- LaMg3P3 in Pnma: r2SCAN+rVV10 V/N 22.1 A^3/atom
- hexagonal ScAlCS in P63mc: r²SCAN magnetization M 0.00 μB per atom
- monoclinic CsCaBiF6 in P21/m: GGA-PBE calculated minimum vertical gap between the valence and conduction bands 4.80 eV
- cubic Ru2TiSi in Fm-3m: r²SCAN shear modulus of elasticity 149 GPa, E-modulus 377 GPa
- NbCo2B in Cmcm: r²SCAN V/N 10.9 A^3/atom
- tetragonal CaAu2S2 in I41/amd: r²SCAN magnetization M 0.00 μB per atom
- orthorhombic ThRuSi2 in Cmcm, (010) face: RPBE (remark: on (010), nearest to Si) activation barrier Ea for dissociating gaseous H2 on the surface, calculated with the RPBE functional 0.58 eV, RPBE transition-state energy for H2 dissociation 0.58 eV, dissociative chemisorption energy of H2 with fragments on neighbouring sites at the RPBE level -0.09 eV
- trigonal GaAlS3 in P-3m1: r2SCAN+D4 calculated ΔE (lowest direct gap − fundamental gap, free-standing 1L) 0.05 eV, IP of the freestanding monolayer 6.55 eV, vacuum potential step across an isolated monolayer 2.14 eV, calculated band gap increase from bulk to freestanding monolayer 0.25 eV, net sheet magnetisation of a free-standing layer 0 μB per nm²
- SmNi2Si2 in I4/mmm: r²SCAN V/N 15.2 A^3/atom [lab value: volume = 15.30 Å³/atom (diffraction)]
- Na3YBr6 in Fddd, element: Na, temperature: 600, vacancies: 2: PET-MAD corrected by r2SCAN+rVV10, by classical dynamics log₁₀ D*(Na) (value or upper bound, 600 K, 2% Na vacancies, MD with a DFT-corrected MLIP) -5.75 cm²/s, log σ_ion (or upper bound) for Na at T = 600 K and 2% Na-site vacancy concentration -1.07 log₁₀ of S/cm, Arrhenius barrier E_act for Na diffusion at a vacancy fraction of 2% on Na sites, by MD with a DFT-corrected force field 0.47 eV
- trigonal Hg2CdCl6 in P-31m: r2SCAN+rVV10 enthalpy of formation -1.02 eV atom⁻¹
- Er3Ni2Bi3 in Imm2: r²SCAN enthalpy of formation -0.81 eV atom⁻¹
- rhombohedral CsTi2S4 in R-3m, (0001) face: GGA-PBE WF 0.91 eV
- hexagonal GdPd2Al3 in P6/mmm, (10-10) face: RPBE carbon adsorption energy calculated with the RPBE functional 2.07 eV
- tetragonal ZrZn2Al in P4/mmm: r²SCAN ρ 6.26 g/cm3, energy relative to competing phases -4 meV atom⁻¹, cohesive energy per atom 3.49 eV atom⁻¹, total DOS at the Fermi energy 0.30 per eV per atom
- orthorhombic SnTe in Pnma: r2SCAN+rVV10 magnetization M 0.00 μB per atom
- Rb2Zn2O3 in P21/c: r²SCAN enthalpy of formation -1.46 eV atom⁻¹
- monoclinic SrCd2Br6 in C2/m: rev-vdW-DF2 enthalpy of formation -1.28 eV atom⁻¹
- ThSi in Pnma, (010) surface: GGA-PBE surface energy σ 1.16 J m-2
- Os/Re/Rh(111), 80 °C, 10000 Pa: RPBE minimum exchange energy with the second layer 0.22 eV, E_act for O + H 1.76 eV, activation energy for OH + H 0.70 eV
- rhombohedral MgPtF6 in R-3: r²SCAN enthalpy of formation -2.42 eV atom⁻¹
- ZnSe-based alloy (ZnTe fraction: 11%, dopant: As, doping level: 10^17.3/cm³, growth temp.: 800 °C, anion share: 0.5): HSE (33% exact exchange) defect energies in mass action (remark: in holes, at the solubility limit) common logarithm of the doping limit per cubic centimetre 12.71
- rhombohedral CsPd3Te2 in R-3m, (0001) face: r2SCAN+rVV10 WF 3.08 eV
- PbFCl-type PbIF: r²SCAN me* 0.38 m_0